Simulation summary

GGA-PBEsol predicts that NaLiTa2O6 (Cmmm) has a V/N of 11.6 Å³ per atom.

r²SCAN+rVV10 gives trigonal Se (P3221) (+3.6% biaxial strain in the (11-20) plane) a V/N of 27.6 Å³ per atom. In the lab, unstrained Se (P3121) shows a volume of 27.26 Å³/atom (diffraction).